Relaxed structures from a DFT study of Ru on Si's site in ZrSiO4 (I41/amd)

They can include metastable forms and reference structures, such as a clean host or a free molecule. Learned potentials proposed many of the starting structures, and made any amorphous part.

A periodic cell (O64RuSi15Zr16, charge +1, atomic moments summing to 0.9 μB), relaxed in r2SCAN with forces of up to 0.45 eV/Å left:
96
Lattice="6.6226 -6.6226 5.988 6.6226 6.6226 5.988 -6.6226 -6.6226 5.988" pbc="T T T"
O -1.206 -1.603 2.65
O 1.216 -1.618 2.667
Si -0.002 -1.634 3.742
Zr 3.418 1.656 3.775
O 3.312 -2.872 4.171
O 3.335 -0.431 4.171
O -0.004 -2.862 4.805
O -0.03 -0.411 4.817
Zr 0 -4.966 5.232
Si 3.313 -1.651 5.241
O -2.089 -4.962 5.674
O 2.09 -4.969 5.673
O 4.532 -4.993 5.654
O -4.531 -4.936 5.655
O 2.106 1.659 5.708
O 4.553 1.657 5.686
O 2.088 -1.643 6.306
O 4.533 -1.642 6.312
Si -3.317 -4.964 6.737
Si 3.318 -4.967 6.736
Zr -0.004 -1.665 6.731
Zr 6.62 -1.583 6.707
Zr 6.627 4.899 6.706
Si 3.33 1.658 6.763
O 6.727 -6.227 6.969
O 6.518 -3.702 6.97
O 0.002 -6.183 7.146
O 0 -3.747 7.146
O 6.621 0.449 7.172
O 6.625 2.867 7.174
O -3.322 -6.183 7.811
O 3.341 -6.173 7.827
O -3.341 -3.758 7.828
O 3.323 -3.748 7.811
O 3.335 0.437 7.827
O 3.339 2.882 7.825
Zr -3.31 -8.278 8.23
Zr 3.315 -8.273 8.234
Si 0.001 -4.965 8.209
Zr 3.309 -1.654 8.235
Ru 6.624 -4.966 8.272
Si 6.623 1.658 8.254
O -1.218 -8.25 8.641
O 1.225 -8.245 8.644
O -1.224 -1.685 8.644
O 1.219 -1.679 8.641
O 7.831 -1.704 8.638
O 5.407 -1.689 8.655
O -1.2 -4.966 9.297
O 1.202 -4.965 9.297
O 5.405 1.658 9.319
O 7.841 1.656 9.319
O 7.944 -5.084 9.466
O 5.304 -4.851 9.465
Si 0.002 -8.252 9.708
Si -0.001 -1.678 9.709
Si 6.626 -1.674 9.729
Zr 3.322 1.661 9.744
Zr 9.923 1.652 9.741
Zr 3.209 -4.962 9.764
O 3.323 -9.485 10.149
O 9.923 -0.445 10.15
O 3.303 -7.045 10.165
O 3.289 -2.877 10.159
O 9.942 -2.885 10.165
O 3.312 -0.435 10.16
O 0.002 -9.476 10.762
O 0 -7.033 10.789
O 0.001 -2.897 10.788
O 6.655 -2.898 10.803
O -0.002 -0.453 10.762
O 6.627 -0.447 10.793
Zr 0.001 -11.588 11.13
Si 3.31 -8.273 11.228
Zr 0 -4.963 11.236
Si 3.31 -1.656 11.229
Si 9.937 -1.657 11.228
Zr 6.622 -4.966 11.359
O 2.07 -4.965 11.673
O 4.518 -4.967 11.695
O 2.084 -8.277 12.294
O 4.524 -8.278 12.304
O 2.09 -1.666 12.3
O 4.537 -1.665 12.293
O 8.721 -1.653 12.304
O 11.162 -1.654 12.294
Zr 6.626 -1.641 12.717
Si 3.294 -4.966 12.751
O 6.622 -6.19 13.17
O 6.625 -3.739 13.17
O 3.283 -6.191 13.811
O 3.288 -3.746 13.816
Zr 3.311 -8.279 14.223
Si 6.623 -4.965 14.229
O 5.396 -4.966 15.28
O 7.851 -4.962 15.28

A periodic cell (O64RuSi15Zr16, charge +1, atomic moments summing to 2.8 μB), relaxed in r2SCAN with forces of up to 0.19 eV/Å left:
96
Lattice="6.6226 -6.6226 5.988 6.6226 6.6226 5.988 -6.6226 -6.6226 5.988" pbc="T T T"
O -1.21 -1.607 2.66
O 1.211 -1.607 2.66
Si 0.001 -1.636 3.745
Zr 3.384 1.656 3.779
O 3.31 -2.869 4.168
O 3.321 -0.426 4.178
O 0 -2.871 4.801
O 0 -0.429 4.837
Zr 0.001 -4.967 5.243
Si 3.315 -1.653 5.242
O -4.538 -4.966 5.649
O 4.539 -4.968 5.649
O -2.096 -4.967 5.683
O 2.096 -4.967 5.683
O 2.113 1.656 5.731
O 4.555 1.656 5.682
O 2.099 -1.657 6.317
O 4.54 -1.647 6.306
Si -3.331 -4.967 6.739
Si 3.331 -4.967 6.74
Zr 0.001 -1.674 6.726
Zr 6.623 -1.583 6.706
Zr 6.623 4.896 6.706
Si 3.342 1.656 6.771
O 6.624 -6.217 6.938
O 6.622 -3.715 6.938
O 0 -6.183 7.148
O 0.001 -3.751 7.149
O 6.623 0.446 7.175
O 6.623 2.866 7.176
O -3.36 -6.178 7.824
O 3.359 -6.178 7.825
O -3.36 -3.757 7.825
O 3.36 -3.756 7.824
O 3.353 0.432 7.833
O 3.353 2.879 7.833
Zr -3.314 -8.275 8.238
Zr 3.315 -8.275 8.235
Si 0 -4.967 8.216
Ru 6.623 -4.966 8.237
Zr 3.315 -1.659 8.236
Si 6.623 1.656 8.257
O -1.223 -8.237 8.639
O 1.224 -8.236 8.64
O -1.223 -1.697 8.64
O 1.224 -1.696 8.64
O 5.412 -1.703 8.648
O 7.834 -1.704 8.648
O -1.209 -4.967 9.297
O 1.21 -4.967 9.298
O 5.407 1.655 9.325
O 7.839 1.656 9.325
O 5.371 -4.968 9.535
O 7.875 -4.969 9.535
Si 0 -8.247 9.701
Si 0 -1.686 9.702
Si 6.623 -1.675 9.733
Zr 3.329 1.656 9.746
Zr 9.916 1.656 9.748
Zr 3.239 -4.967 9.766
O 3.314 -9.49 10.155
O 3.303 -7.049 10.166
O 3.303 -2.885 10.166
O 9.943 -2.885 10.166
O 3.314 -0.442 10.156
O 9.933 -0.443 10.155
O 0 -9.477 10.741
O 0.001 -0.457 10.742
O 0 -7.035 10.791
O 0 -2.899 10.791
O 6.623 -2.883 10.824
O 6.623 -0.441 10.79
Zr 0 -11.589 11.104
Si 3.309 -8.275 11.23
Zr 0 -4.967 11.231
Si 3.309 -1.658 11.23
Si 9.937 -1.658 11.23
Zr 6.623 -4.967 11.355
O 2.069 -4.966 11.669
O 4.51 -4.966 11.719
O 2.083 -8.27 12.295
O 4.524 -8.28 12.305
O 2.083 -1.665 12.295
O 4.524 -1.654 12.305
O 8.722 -1.654 12.305
O 11.164 -1.664 12.294
Zr 6.624 -1.637 12.715
Si 3.281 -4.967 12.759
O 6.623 -6.197 13.176
O 6.623 -3.737 13.176
O 3.269 -6.19 13.821
O 3.27 -3.744 13.822
Zr 3.308 -8.282 14.225
Si 6.623 -4.967 14.224
O 5.393 -4.967 15.272
O 7.853 -4.967 15.273

A periodic cell (O64RuSi15Zr16, charge +3, atomic moments summing to 0.9 μB), relaxed in r2SCAN with forces of up to 0.15 eV/Å left:
96
Lattice="6.6226 -6.6226 5.988 6.6226 6.6226 5.988 -6.6226 -6.6226 5.988" pbc="T T T"
O 0.415 0.363 1.15
O -1.212 -1.585 2.641
O 1.213 -1.7 2.664
Si -0.006 -1.645 3.737
Zr 3.333 1.654 3.736
O 3.359 -2.898 4.15
O 3.283 -0.439 4.16
O -0.012 -2.87 4.806
O -0.004 -0.4 4.792
Zr 0.019 -4.968 5.249
Si 3.302 -1.674 5.226
O -4.494 -4.968 5.601
O 2.36 -4.957 5.595
O 4.493 1.658 5.636
O -2.058 -4.965 5.68
O 2.052 1.655 5.668
O 2.08 -1.663 6.3
O 4.525 -1.683 6.305
O 4.99 -4.943 6.362
Si -3.298 -4.969 6.721
Zr -0.008 -1.673 6.727
Zr 6.603 -1.502 6.704
Si 3.285 1.657 6.728
Zr 6.608 4.852 6.721
Si 3.401 -4.96 6.83
O 0.028 -6.181 7.133
O 0.032 -3.759 7.131
O 7.071 -3.595 7.153
O 6.571 0.474 7.156
O 6.571 2.863 7.156
O -3.367 -6.175 7.808
O -3.385 -3.758 7.805
O 3.322 0.438 7.795
O 3.319 2.875 7.797
O 3.184 -6.189 7.86
O 3.218 -3.745 7.884
Ru 6.473 -4.907 8.084
Zr -3.317 -8.272 8.221
Zr 3.286 -8.28 8.234
Si -0.048 -4.969 8.201
Zr 3.285 -1.651 8.235
Si 6.588 1.67 8.246
O -1.232 -8.26 8.646
O -1.232 -1.684 8.642
O 5.412 -1.747 8.619
O 1.199 -8.302 8.653
O 1.2 -1.64 8.653
O 7.835 -1.615 8.656
O 5.213 -5.19 9.22
O -1.277 -4.963 9.258
O 1.111 -4.964 9.333
O 5.403 1.659 9.332
O 7.817 1.66 9.299
O 7.74 -4.94 9.359
Zr 9.862 1.66 9.617
Si -0.02 -8.284 9.721
Si -0.021 -1.659 9.719
Si 6.608 -1.673 9.726
Zr 3.347 1.658 9.701
Zr 3.096 -4.961 9.761
O 3.311 -9.499 10.141
O 9.91 -2.869 10.145
O 3.318 -0.433 10.138
O 9.978 -0.409 10.139
O 3.277 -7.051 10.163
O 3.291 -2.88 10.167
O -0.021 -9.506 10.807
O -0.032 -7.046 10.784
O -0.032 -2.883 10.792
O 6.575 -2.933 10.76
O -0.025 -0.436 10.8
O 6.609 -0.449 10.792
Zr 0.12 -11.605 11.077
Si 3.299 -8.281 11.22
Zr -0.074 -4.957 11.206
Si 3.301 -1.647 11.223
Si 9.924 -1.636 11.214
Zr 6.591 -4.978 11.347
O 4.481 -4.961 11.598
O 2.014 -4.963 11.663
O 2.069 -8.261 12.286
O 4.519 -8.293 12.295
O 2.069 -1.659 12.284
O 8.694 -1.661 12.279
O 4.518 -1.636 12.3
O 11.145 -1.617 12.296
Si 3.275 -4.964 12.684
Zr 6.609 -1.646 12.719
O 6.544 -6.188 13.164
O 6.547 -3.754 13.161
O 3.286 -6.181 13.758
O 3.288 -3.75 13.76
Zr 3.312 -8.278 14.209
Si 6.562 -4.969 14.228
O 7.831 -4.973 15.237
O 5.381 -4.97 15.362

A periodic cell (O64RuSi15Zr16, charge +2, atomic moments summing to 1.8 μB), relaxed in r2SCAN with forces of up to 0.20 eV/Å left:
96
Lattice="6.6226 -6.6226 5.988 6.6226 6.6226 5.988 -6.6226 -6.6226 5.988" pbc="T T T"
O 1.242 -1.629 2.648
O -1.181 -1.636 2.651
Si 0.032 -1.642 3.734
Zr 3.475 1.654 3.758
O 3.348 -2.874 4.159
O 3.35 -0.427 4.164
O 0.03 -2.859 4.806
O 0.039 -0.388 4.776
Zr 0.03 -4.967 5.232
Si 3.346 -1.654 5.231
O -4.554 -4.957 5.698
O -2.081 -4.974 5.655
O 2.13 -4.965 5.663
O 4.59 -4.978 5.661
O 2.14 1.654 5.677
O 4.59 1.651 5.675
O 2.125 -1.653 6.303
O 4.573 -1.644 6.299
Si -3.294 -4.967 6.732
Si 3.355 -4.968 6.726
Zr 0.033 -1.673 6.722
Zr 6.655 -1.539 6.712
Si 3.359 1.654 6.745
Zr 6.654 4.84 6.708
O 6.638 -6.264 7.038
O 6.585 -3.684 7.043
O 0.031 -6.184 7.137
O 0.027 -3.748 7.139
O 6.664 0.454 7.163
O 6.655 2.848 7.16
O -3.313 -6.178 7.817
O 3.371 -6.179 7.812
O -3.286 -3.755 7.815
O 3.377 -3.756 7.81
O 3.361 0.436 7.814
O 3.364 2.873 7.813
Zr -3.278 -8.281 8.226
Zr 3.341 -8.281 8.226
Si 0.037 -4.967 8.197
Ru 6.676 -4.977 8.226
Zr 3.341 -1.654 8.226
Si 6.655 1.653 8.254
O -1.188 -8.26 8.642
O 1.25 -8.26 8.64
O -1.187 -1.671 8.64
O 1.25 -1.677 8.64
O 5.439 -1.666 8.642
O 7.863 -1.706 8.639
O -1.157 -4.975 9.294
O 1.237 -4.966 9.286
O 5.435 1.653 9.311
O 7.87 1.66 9.314
O 5.377 -4.97 9.406
O 7.957 -4.915 9.417
Si 0.032 -8.267 9.709
Zr 3.23 -4.967 9.738
Si 0.032 -1.672 9.708
Si 6.652 -1.669 9.725
Zr 3.36 1.656 9.73
Zr 9.945 1.653 9.729
O 3.336 -9.498 10.15
O 9.96 -0.442 10.145
O 3.333 -7.05 10.151
O 3.338 -2.884 10.15
O 9.981 -2.888 10.155
O 3.328 -0.435 10.151
O 0.032 -9.487 10.778
O 0.037 -7.039 10.783
O 0.031 -2.902 10.779
O 6.641 -2.908 10.785
O 0.032 -0.453 10.778
O 6.665 -0.447 10.791
Zr 0.023 -11.592 11.084
Si 3.34 -8.276 11.22
Zr 0.038 -4.971 11.219
Si 3.339 -1.658 11.22
Si 9.968 -1.66 11.22
Zr 6.658 -4.962 11.356
O 2.106 -4.966 11.655
O 4.553 -4.968 11.66
O 2.115 -8.276 12.291
O 4.563 -8.268 12.29
O 2.113 -1.67 12.288
O 4.56 -1.654 12.293
O 8.748 -1.664 12.293
O 11.196 -1.663 12.287
Si 3.332 -4.968 12.73
Zr 6.654 -1.637 12.71
O 6.658 -6.189 13.152
O 6.658 -3.746 13.158
O 3.321 -6.188 13.797
O 3.327 -3.749 13.798
Zr 3.346 -8.279 14.215
Si 6.657 -4.969 14.214
O 5.432 -4.971 15.269
O 7.876 -4.97 15.277

A periodic cell (O64RuSi15Zr16, charge +2, atomic moments summing to 1.8 μB), relaxed in r2SCAN with forces of up to 0.28 eV/Å left:
96
Lattice="6.6226 -6.6226 5.988 6.6226 6.6226 5.988 -6.6226 -6.6226 5.988" pbc="T T T"
O 1.229 -1.672 2.663
O -1.195 -1.604 2.65
Si 0.014 -1.647 3.739
Zr 3.399 1.656 3.744
O 3.353 -2.886 4.172
O 3.32 -0.433 4.163
O 0.002 -2.869 4.808
O 0.016 -0.407 4.796
Zr 0.019 -4.967 5.242
Si 3.328 -1.658 5.235
O -4.527 -4.964 5.637
O 2.164 -4.966 5.646
O -2.078 -4.967 5.67
O 2.1 1.656 5.667
O 4.542 1.656 5.659
O 4.678 -4.97 5.81
O 2.105 -1.658 6.305
O 4.552 -1.65 6.307
Si -3.31 -4.966 6.725
Zr 0.011 -1.671 6.723
Zr 6.634 -1.528 6.711
Si 3.32 1.656 6.738
Zr 6.634 4.84 6.712
Si 3.35 -4.968 6.753
O 6.802 -6.278 7.065
O 0.02 -6.183 7.141
O 0.02 -3.75 7.142
O 6.788 -3.654 7.064
O 6.616 0.461 7.162
O 6.615 2.851 7.163
O -3.346 -6.178 7.81
O 3.315 -6.18 7.835
O -3.342 -3.755 7.811
O 3.321 -3.755 7.835
O 3.336 0.436 7.807
O 3.337 2.874 7.807
Zr -3.301 -8.279 8.229
Zr 3.317 -8.279 8.231
Si -0.008 -4.967 8.203
Ru 6.549 -4.967 8.192
Zr 3.317 -1.655 8.231
Si 6.628 1.655 8.256
O -1.211 -8.257 8.642
O 1.227 -8.268 8.644
O -1.21 -1.675 8.642
O 1.227 -1.667 8.644
O 5.426 -1.704 8.637
O 7.852 -1.642 8.65
O -1.218 -4.969 9.281
O 1.18 -4.966 9.307
O 5.418 1.654 9.321
O 7.852 1.655 9.309
O 5.312 -4.978 9.436
O 7.855 -4.963 9.395
Si 0.007 -8.268 9.71
Si 0.008 -1.666 9.711
Si 6.635 -1.664 9.727
Zr 3.346 1.656 9.725
Zr 9.922 1.655 9.721
Zr 3.174 -4.966 9.759
O 3.327 -9.494 10.146
O 3.325 -0.439 10.147
O 3.307 -7.049 10.161
O 3.309 -2.884 10.158
O 9.945 -2.877 10.151
O 9.975 -0.425 10.159
O 0.008 -9.486 10.78
O 0.004 -7.038 10.783
O 0.002 -2.896 10.783
O 6.634 -2.906 10.782
O 0.01 -0.448 10.782
O 6.627 -0.443 10.796
Zr 0.045 -11.588 11.082
Si 3.32 -8.277 11.223
Zr -0.017 -4.966 11.217
Si 3.32 -1.657 11.223
Si 9.951 -1.653 11.223
Zr 6.616 -4.967 11.344
O 2.059 -4.965 11.671
O 4.51 -4.966 11.669
O 2.092 -8.266 12.289
O 4.538 -8.278 12.298
O 2.092 -1.672 12.288
O 4.537 -1.655 12.298
O 8.727 -1.656 12.292
O 11.174 -1.659 12.295
Si 3.293 -4.967 12.735
Zr 6.633 -1.64 12.711
O 6.615 -6.188 13.154
O 6.614 -3.745 13.155
O 3.296 -6.184 13.806
O 3.296 -3.751 13.807
Zr 3.323 -8.278 14.216
Si 6.62 -4.967 14.212
O 5.41 -4.967 15.292
O 7.854 -4.967 15.258

A periodic cell (O64RuSi15Zr16, charge +1, atomic moments summing to 0.9 μB), relaxed in r2SCAN with forces of up to 0.40 eV/Å left:
96
Lattice="6.6226 -6.6226 5.988 6.6226 6.6226 5.988 -6.6226 -6.6226 5.988" pbc="T T T"
O -1.235 -1.753 2.684
O 1.203 -1.61 2.653
Si -0.008 -1.665 3.741
Zr 3.448 1.659 3.793
O 3.309 -2.874 4.159
O 3.324 -0.435 4.174
O 0.011 -2.889 4.813
O 0 -0.446 4.815
Si 3.312 -1.656 5.237
Zr -0.016 -4.963 5.26
O -2.303 -4.964 5.616
O 4.499 -4.965 5.604
O 2.069 -4.963 5.679
O 2.152 1.658 5.682
O 4.608 1.659 5.684
O -4.913 -4.967 6.216
O 2.097 -1.673 6.311
O 4.537 -1.618 6.298
Si 3.31 -4.963 6.725
Zr 0.001 -1.651 6.724
Zr 6.619 -1.544 6.702
Si 3.369 1.658 6.731
Zr 6.621 4.854 6.704
Si -3.392 -4.965 6.819
O 6.29 -6.375 7.121
O -0.023 -6.174 7.142
O -0.023 -3.751 7.144
O 6.295 -3.561 7.107
O 6.672 0.462 7.156
O 6.673 2.852 7.155
O 3.368 -6.178 7.799
O 3.366 -3.749 7.799
O 3.353 0.441 7.803
O 3.353 2.876 7.803
O -3.243 -6.186 7.87
O -3.244 -3.742 7.869
Ru 6.839 -4.97 8.03
Zr -3.305 -8.276 8.234
Zr 3.318 -8.268 8.226
Si 0.046 -4.963 8.22
Zr 3.316 -1.66 8.223
Si 6.655 1.657 8.245
O -1.214 -8.274 8.643
O 1.228 -8.245 8.638
O 1.228 -1.677 8.64
O 7.825 -1.698 8.64
O -1.215 -1.649 8.644
O 5.388 -1.556 8.672
O -1.137 -4.964 9.327
O 1.286 -4.964 9.264
O 5.423 1.658 9.301
O 7.848 1.658 9.328
O 5.504 -4.962 9.388
O 7.967 -4.958 9.471
Zr 3.368 1.659 9.644
Si 0.01 -8.267 9.705
Zr 3.378 -4.963 9.721
Si 0.009 -1.655 9.706
Si 6.614 -1.641 9.729
Zr 9.915 1.659 9.704
O 3.337 -7.069 10.146
O 3.335 -2.856 10.144
O 9.93 -0.43 10.147
O 3.241 -9.528 10.165
O 9.948 -2.869 10.162
O 3.243 -0.4 10.164
O 0.004 -9.493 10.764
O 0.021 -7.042 10.779
O 0.021 -2.882 10.778
O 6.621 -2.859 10.805
O 0.004 -0.432 10.771
O 6.635 -0.415 10.799
Zr -0.098 -11.582 11.105
Si 3.306 -8.291 11.221
Zr 0.074 -4.963 11.198
Si 3.306 -1.636 11.221
Si 9.935 -1.648 11.224
Zr 6.665 -4.964 11.26
O 2.133 -4.964 11.626
O 4.569 -4.962 11.663
O 2.087 -8.286 12.299
O 4.53 -8.293 12.289
O 11.159 -1.686 12.287
O 2.087 -1.642 12.299
O 4.53 -1.634 12.289
O 8.721 -1.631 12.3
Si 3.338 -4.963 12.716
Zr 6.624 -1.651 12.71
O 6.688 -6.19 13.159
O 6.689 -3.735 13.16
O 3.305 -6.184 13.787
O 3.305 -3.744 13.788
Zr 3.319 -8.275 14.223
Si 6.673 -4.963 14.212
O 5.411 -4.963 15.237
O 7.866 -4.964 15.341

A periodic cell (O64RuSi15Zr16, charge -2, atomic moments summing to 1.9 μB), relaxed in r2SCAN with forces of up to 0.15 eV/Å left:
96
Lattice="6.6226 -6.6226 5.988 6.6226 6.6226 5.988 -6.6226 -6.6226 5.988" pbc="T T T"
O 0.371 0.304 0.842
O -1.216 -1.612 2.658
O 1.228 -1.65 2.71
Si -0.012 -1.634 3.746
Zr 3.22 1.648 3.808
O 3.318 -2.887 4.212
O 3.334 -0.45 4.176
O -0.024 -2.867 4.811
O -0.095 -0.442 4.844
Zr -0.011 -4.957 5.259
Si 3.297 -1.649 5.257
O -4.495 -4.859 5.621
O -2.091 -4.95 5.71
O 2.077 -4.969 5.706
O 4.504 -5.039 5.672
O 4.529 1.656 5.71
O 2.088 1.69 5.812
O 2.061 -1.629 6.303
O 4.495 -1.614 6.341
Zr -0.028 -1.651 6.729
Zr 6.593 -1.727 6.709
Zr 6.632 4.975 6.676
Si -3.342 -4.956 6.757
Si 3.312 -4.959 6.77
Si 3.336 1.67 6.806
O 6.453 -3.684 6.917
O -0.013 -6.171 7.164
O -0.015 -3.745 7.166
O 6.597 0.424 7.195
O 6.615 2.867 7.187
O -3.353 -6.204 7.789
O -3.377 -3.756 7.846
O 3.297 -3.719 7.807
O 3.338 -6.162 7.859
O 3.337 0.445 7.869
O 3.361 2.9 7.86
Zr -3.329 -8.272 8.253
Zr 3.319 -8.249 8.251
Ru 6.378 -5.187 8.255
Si -0.029 -4.958 8.252
Zr 3.298 -1.653 8.254
Si 6.61 1.647 8.252
O -1.231 -8.229 8.633
O 1.224 -8.209 8.646
O -1.259 -1.733 8.63
O 1.193 -1.69 8.624
O 5.366 -1.679 8.716
O 7.813 -1.699 8.658
O -1.252 -4.973 9.309
O 1.191 -4.958 9.317
O 5.398 1.665 9.339
O 7.823 1.663 9.34
O 7.886 -5.12 9.586
Si -0.008 -8.233 9.699
O 5.251 -4.556 9.681
Si -0.032 -1.707 9.685
Si 6.614 -1.665 9.747
Zr 3.3 -4.935 9.826
Zr 9.918 1.647 9.778
Zr 3.31 1.679 9.762
O 3.327 -9.466 10.156
O 3.306 -7.044 10.185
O 9.914 -2.872 10.19
O 3.204 -2.836 10.161
O 3.281 -0.408 10.203
O 9.904 -0.446 10.167
O 0.006 -9.483 10.691
O -0.064 -0.46 10.675
O -0.02 -7.042 10.797
O -0.011 -2.901 10.787
O 6.616 -0.412 10.793
O 6.72 -2.815 10.885
Zr 0.008 -11.589 11.227
Si 3.296 -8.266 11.244
Zr -0.036 -4.983 11.246
Si 9.926 -1.65 11.248
Si 3.297 -1.648 11.246
Zr 6.605 -4.935 11.264
O 2.046 -4.955 11.703
O 4.487 -5.023 11.818
O 2.074 -8.278 12.302
O 4.499 -8.286 12.326
O 2.112 -1.737 12.332
O 4.538 -1.668 12.288
O 8.727 -1.617 12.338
O 11.149 -1.642 12.306
Zr 6.628 -1.636 12.729
Si 3.24 -4.981 12.805
O 6.604 -6.198 13.189
O 6.603 -3.723 13.198
O 3.206 -6.205 13.864
O 3.258 -3.754 13.866
Zr 3.269 -8.3 14.242
Si 6.605 -4.965 14.24
O 5.37 -4.972 15.289
O 7.846 -4.961 15.283

A periodic cell (O64RuSi15Zr16, charge -2, atomic moments summing to 1.9 μB), relaxed in r2SCAN with forces of up to 0.12 eV/Å left:
96
Lattice="6.6226 -6.6226 5.988 6.6226 6.6226 5.988 -6.6226 -6.6226 5.988" pbc="T T T"
O -1.223 -1.646 2.652
O 1.23 -1.63 2.722
Si -0.028 -1.663 3.747
O 1.37 0.951 3.754
Zr 3.28 1.602 3.813
O 3.293 -2.91 4.173
O 3.47 -0.492 4.16
O 0.001 -2.923 4.784
O -0.228 -0.551 4.914
Zr -0.008 -4.986 5.243
Si 3.304 -1.681 5.229
O -4.522 -5.012 5.603
O 4.49 -5 5.616
O 2.077 -4.992 5.678
O -2.105 -4.921 5.713
O 4.551 1.658 5.679
O 2.112 1.79 5.782
O 2.058 -1.633 6.266
O 4.486 -1.65 6.325
Zr 6.579 -1.622 6.639
Si -3.366 -5.016 6.734
Si 3.318 -4.974 6.73
Zr -0.035 -1.692 6.731
Zr 6.624 5.112 6.719
Si 3.358 1.689 6.777
O 6.489 -3.586 6.892
O 6.685 -6.18 7.006
O 0.001 -6.197 7.147
O 0.019 -3.769 7.149
O 6.611 0.468 7.154
O 6.635 2.911 7.173
O -3.267 -6.233 7.791
O 3.352 -6.188 7.802
O -3.638 -3.815 7.818
O 3.33 -3.739 7.778
O 3.327 0.443 7.819
O 3.4 2.895 7.856
Zr -3.315 -8.293 8.231
Zr 3.325 -8.264 8.225
Si 0.026 -4.984 8.237
Zr 3.303 -1.659 8.225
Si 6.618 1.686 8.225
Ru 7.284 -4.519 8.382
O -1.217 -8.262 8.588
O 1.234 -8.222 8.62
O -1.251 -1.719 8.637
O 1.208 -1.679 8.629
O 7.813 -1.67 8.637
O 5.365 -1.64 8.662
O 1.253 -4.974 9.29
O -1.217 -4.947 9.277
O 5.405 1.648 9.319
O 7.838 1.638 9.304
O 5.465 -4.924 9.417
Si -0.006 -8.235 9.664
Zr 3.475 -4.968 9.717
Si -0.016 -1.679 9.697
Si 6.593 -1.672 9.712
Zr 9.928 1.637 9.729
Zr 3.302 1.656 9.736
O 3.295 -2.877 10.138
O 9.921 -2.882 10.129
O 9.908 -0.458 10.134
O 3.283 -9.497 10.152
O 3.351 -7.067 10.161
O 3.305 -0.44 10.156
O -0.016 -9.474 10.67
O -0.031 -7.025 10.75
O -0.032 -0.431 10.706
O 0.006 -2.874 10.782
O 6.654 -2.874 10.804
O 6.608 -0.447 10.785
Si 3.292 -8.286 11.224
Zr 6.614 -5.04 11.204
Zr 0.029 -4.925 11.215
Si 3.304 -1.669 11.216
Si 9.93 -1.673 11.212
Zr -0.028 -11.584 11.255
O 2.085 -4.973 11.657
O 4.521 -4.995 11.706
O 4.468 -8.399 12.344
O 2.063 -8.231 12.272
O 2.1 -1.666 12.3
O 4.533 -1.689 12.268
O 8.722 -1.663 12.291
O 11.149 -1.657 12.274
Si 3.282 -4.984 12.734
Zr 6.625 -1.679 12.695
O 6.615 -6.217 13.172
O 6.603 -3.745 13.16
O 3.282 -6.213 13.799
O 3.291 -3.765 13.805
Zr 3.269 -8.29 14.213
Si 6.617 -4.972 14.217
O 5.379 -4.983 15.265
O 7.856 -4.959 15.259

A periodic cell (O64RuSi15Zr16, charge +2, atomic moments summing to 1.8 μB), relaxed in r2SCAN with forces of up to 0.18 eV/Å left:
96
Lattice="6.6226 -6.6226 5.988 6.6226 6.6226 5.988 -6.6226 -6.6226 5.988" pbc="T T T"
O -1.211 -1.627 2.658
O 1.213 -1.625 2.659
Si 0 -1.64 3.743
Zr 3.435 1.658 3.763
O 3.316 -2.872 4.168
O 3.323 -0.424 4.173
O 0 -2.86 4.812
O -0.002 -0.394 4.795
Zr 0.001 -4.966 5.24
Si 3.315 -1.651 5.24
O -4.569 -4.965 5.685
O -2.104 -4.964 5.667
O 2.104 -4.966 5.668
O 4.569 -4.965 5.684
O 2.106 1.658 5.683
O 4.554 1.658 5.68
O 2.093 -1.647 6.311
O 4.54 -1.645 6.309
Si -3.323 -4.965 6.737
Si 3.324 -4.965 6.737
Zr 0.001 -1.672 6.731
Zr 6.623 -1.533 6.718
Zr 6.623 4.849 6.718
Si 3.325 1.658 6.753
O 6.62 -6.251 7.045
O 6.623 -3.677 7.045
O 0 -6.183 7.147
O 0.001 -3.747 7.147
O 6.623 0.461 7.17
O 6.624 2.856 7.17
O -3.334 -6.178 7.82
O 3.337 -6.177 7.822
O -3.337 -3.754 7.823
O 3.335 -3.753 7.821
O 3.329 0.438 7.82
O 3.33 2.877 7.82
Zr -3.309 -8.278 8.235
Zr 3.31 -8.278 8.234
Si 0.001 -4.965 8.205
Ru 6.624 -4.964 8.236
Zr 3.31 -1.652 8.234
Si 6.623 1.658 8.263
O -1.218 -8.258 8.648
O 1.22 -8.257 8.649
O -1.219 -1.673 8.649
O 1.219 -1.671 8.648
O 5.411 -1.681 8.647
O 7.835 -1.68 8.645
O -1.196 -4.965 9.299
O 1.197 -4.966 9.299
O 5.405 1.657 9.321
O 7.841 1.658 9.321
O 5.331 -4.962 9.417
O 7.916 -4.974 9.417
Si 0 -8.263 9.716
Zr 3.189 -4.965 9.75
Si 0.001 -1.667 9.717
Si 6.623 -1.668 9.731
Zr 3.329 1.658 9.738
Zr 9.917 1.657 9.739
O 3.308 -9.494 10.156
O 3.303 -7.047 10.161
O 3.301 -2.883 10.16
O 9.943 -2.883 10.161
O 3.308 -0.435 10.157
O 9.938 -0.436 10.156
O 0 -9.482 10.786
O 0 -7.035 10.79
O 0.001 -2.896 10.79
O 6.626 -2.915 10.781
O 0.001 -0.448 10.787
O 6.623 -0.449 10.801
Zr 0 -11.587 11.094
Si 3.31 -8.274 11.228
Zr 0 -4.965 11.229
Si 3.309 -1.657 11.228
Si 9.937 -1.657 11.228
Zr 6.623 -4.965 11.364
O 2.07 -4.964 11.667
O 4.518 -4.964 11.671
O 2.083 -8.268 12.296
O 4.53 -8.272 12.301
O 2.084 -1.663 12.297
O 4.531 -1.661 12.299
O 8.716 -1.659 12.301
O 11.164 -1.662 12.296
Si 3.299 -4.965 12.74
Zr 6.624 -1.636 12.719
O 6.623 -6.186 13.164
O 6.624 -3.744 13.164
O 3.293 -6.185 13.808
O 3.294 -3.747 13.809
Zr 3.313 -8.275 14.223
Si 6.624 -4.965 14.224
O 5.401 -4.966 15.282
O 7.845 -4.965 15.282
